Calculated properties

GaAlB$_{2}$N$_{4}$ (Cm) by PBEsol → min. internuclear distance 1.517 angstrom
tetrataenite (NiFe) by PBEsol → average volume per atom 11 A^3/atom [measured: volume 11.49 Å³/atom (diffraction)]
ilmenite-type LiNbO3 (R-3), (0001) surface, 14.2 Å film by PBEsol → ionisation energy 6.7 eV
layered LiCoO2 (R-3m), Pb substituting for Co, 1 in 7 by PBEsol → largest local spin magnetic moment μ$_{spin}$ 0.134 μ_B
Hf$_{3}$TiMo$_{2}$N$_{6}$ (hafnium titanium molybdenum nitride) (P-62m) by PET-MAD-S 1.6 (machine-learned potential) → G$_{VRH}$ 183.5 GPa, modulus of elasticity (Hill average) 444.1 GPa, maximum zone-centre phonon frequency ω$_{max}$ of the modelled cell 704.8 cm⁻¹, formation energy referenced to the P-6m2 phases of HfTiN$_{2}$ and HfMoN$_{2}$ -57.78 meV/atom, Poisson's ratio (Voigt–Reuss–Hill average) 0.210, longitudinal acoustic velocity (polycrystalline average) 6.651 km s⁻¹
WGeSi (I4mm), (110) slab, film thickness 4.6 Å by PBEsol → average nearest-neighbor distance ⟨d$_{NN}$⟩ 2.537 angstrom, separation of the film's two opposite outermost atomic planes 2.899 angstrom, min. internuclear distance 2.489 angstrom
Mg$_{7}$Ge$_{7}$CN$_{13}$ (R3) by PBE → theoretical widest band gap in the vicinity of the Fermi level 1.713 eV, theoretical energy of the lowest unoccupied state relative to the highest occupied state 0.124 eV
MgCdIn4O8 (F-43m) by PBE → average volume per atom 14 A^3/atom